chalcopyrite CuGaSe2 by HSE -> calculated smallest valence-to-conduction band separation at the same k-point 1.35 eV, calculated energy gap including spin-orbit interaction 1.29 eV; vs lab value: band gap = 1.68 eV (chalcopyrite, 300 K), band gap = 1.7 eV (experimental value quoted from Samanta)